Simulation summary

At the vdW-DF2 level, PbWO4 [I4_1/amd, tetragonal] shows a volume of 19 A^3/atom. Measurements on PbWO4 (I41/a) find a volume of 14.87 Å³/atom (1 K, diffraction). According to LDA, RhC4N2H4Br2 [Cmmm, orthorhombic] (remark: doubtful) has a volume of 11 A^3/atom. According to PBEsol, CaCoRuGe2 [F222, orthorhombic] (I-4m2 ordering) has a volume of 17 A^3/atom. At the r2SCAN level, ordered CdSiP0.5As1.5 [C2, monoclinic] (67% unlike-species pairs, P1 ordering) shows a volume of 23 A^3/atom. At the SevenNet-l3i5 (machine-learned potential) level, SnGeO4 [I-4] shows a volume of 20 A^3/atom. At the PET-OMat-S (machine-learned potential) level, Rh4Fe [R-3m, rhombohedral] shows a volume of 14 A^3/atom. According to rMS-RPBEl, CaPdBN [P4/nmm, tetragonal] ((110) biaxial strain, ε = +3%) has a volume of 14 A^3/atom. At the PBEsol level, ScBiFe2O6 [R3] (no spin) shows a volume of 10 A^3/atom.